According to DFT (PBEsol), Cu2HfVO4 (#123) has a density ρ of 8.717 g cm⁻³, an average nearest-neighbour interatomic distance of 2.141 angstrom, an a-axis length of 4.325 angstrom, a c-axis length of 4.282 angstrom and an avg. NN distance at the Cu site (6 neighbors) of 2.155 angstrom.
According to PET-OMAD-S (machine-learned potential), Hf4ZrN5 (#87) has a ΔE_f of -1.9 eV per atom.
According to DFT (PBE), Sr6CN2Te (P4/mmm) has a ΔE_f of -0.3 eV per atom.
At the hybrid DFT (HSE06) level, VTaO4 (#109) shows a magnetization M of 0.3 μB/atom.
At the DFT (PBE) level, InGaS2 (#123) shows an elastic modulus C33 of 114.3 GPa, an elastic modulus C44 of 22.32 GPa, a Poisson's ratio (Hill) of 0.328, a longitudinal sound speed in the polycrystalline material of 4.325 km/s, a transverse elastic wave velocity in the polycrystal of 2.189 km/s and a Debye temperature from elastic constants of 265.3 K.
According to HSEsol, HfTiO4 (P21/c) has a calculated direct band gap of 3.714 eV.
At the hybrid DFT (HSE06) level, BaPbTi2O6 (I4mm) (+2% biaxial strain in the (110) plane) (remark: doubtful: the k-points may have missed a band edge, or a crossing of bands) shows a calculated direct band gap of 3.761 eV.
At the DFT (PBEsol) level, GaAl5As6 (#156) shows a ΔE_f of -0.4 eV per atom.
At the r2SCAN+D3(BJ) level, CaF2 (#225) (+1% strain applied along the [001] axis) shows a calculated direct band gap of 8.262 eV. Experimentally, unstrained CaF2 (fluorite, Fm-3m) has a smallest direct gap of 11.7 eV (single crystal, Γ15-Γ1 interband transition, above exciton peak, reflection spectra).
At the DFT (PBE) level, a free-standing 2D crystal of InSe (under an in-plane biaxial strain of +3%) shows an EA of 4.9 eV.
According to MACE-MPA-0 (machine-learned potential), InTe (#58) has a VRH shear modulus G of 10.03 GPa, an aggregate Young's modulus Y (VRH) of 25.57 GPa, a Poisson's ratio (Hill) of 0.275, a longitudinal sound speed in the polycrystalline material of 2.332 km/s, a transverse elastic wave velocity in the polycrystal of 1.300 km/s and a Debye temperature from elastic constants of 133.1 K. In the lab, InTe (I4/mcm) shows a Debye temperature of 169 K (single crystal, calorimetric, T^3 term of the specific heat).
According to revPBE, PtAuAg2Zn4 (#47) (lattice fixed to that of PtAuCu2Zn4) has a density of states within about 0.2 eV of the Fermi energy of 0.281 states/eV per atom.
According to DFT (r2SCAN), a free-standing 2D crystal of PbZrBr6 (under an in-plane biaxial strain of +1.5%) has a strain energy of 1.228 meV per atom and a mean in-plane 2D stress (positive = tensile) of 0.255 N/m.
At the DFT (PBE) level, TiCuAl4 (#38) (+1% (001) biaxial strain, out-of-plane dimension fixed) shows a density of states within about 0.2 eV of the Fermi energy of 0.338 states/eV per atom, a strain energy of 2.021 meV per atom and a mean in-plane stress σ_∥ (positive = tensile) of 2.370 GPa.
According to DFT (PBEsol), TaMoCo6 (#123) (P = 10 GPa) has a relative change in volume ΔV/V_0 of -3.226 %.
At the DFT (PBE) level, W2MnC2 (#127) shows an atomic volume of 10 Å³ per atom.
At the DFT (r2SCAN) level, W3MoGeSi7 (#8) (+1.2% equibiaxial strain in (001)) shows a density of states within about 0.4 eV of the Fermi energy of 0.118 states/eV per atom, a strain energy of 6.316 meV per atom and a mean in-plane stress σ_∥ (positive = tensile) of 6.151 GPa.
At the DFT (PBEsol) level, AuSn2 (#225) (lattice fixed to that of IrSn2) shows an average nearest-neighbour interatomic distance of 2.748 angstrom and an avg. NN distance at the Au site (8 neighbors) of 2.748 angstrom.
At the DFT-LDA level, SnSi4Ge5 (#8) (+1.5% strain applied along the [001] axis) shows an atomic volume of 22 Å³ per atom.
At the r2SCAN+rVV10 level, Nb2O5 (#59) shows a relative total energy (Cmmm phase taken as zero) of -17.60 meV per atom.
According to LDA (VWN), V2HfSi (#225) (remark: doubtful) has a calculated VBM–CBM gap of 0.0 eV.
At the DFT (PBE) level, Ni3Sn3Sb (#8) shows a smallest first-neighbour distance of tin of 2.553 angstrom and a distance from Sn to its farthest first-shell neighbor of 3.008 angstrom.
At the MACE-MPA-0+D3(BJ) (machine-learned potential) level, Mo2S3Se (#156) (-1% strain applied along the [1-100] axis) shows an atomic volume of 18 Å³ per atom.
At the r2SCAN+D3(BJ) level, Zr2As3PS12 (Pm) (+2.25% shear strain between [001] and [010]) shows a minimum optical phonon frequency ω_min at the Γ point (imaginary modes negative) of 51.14 cm-1, a mean clamped-ion dielectric constant of 6.276 and a long-wavelength index of refraction (isotropic average) of 2.505.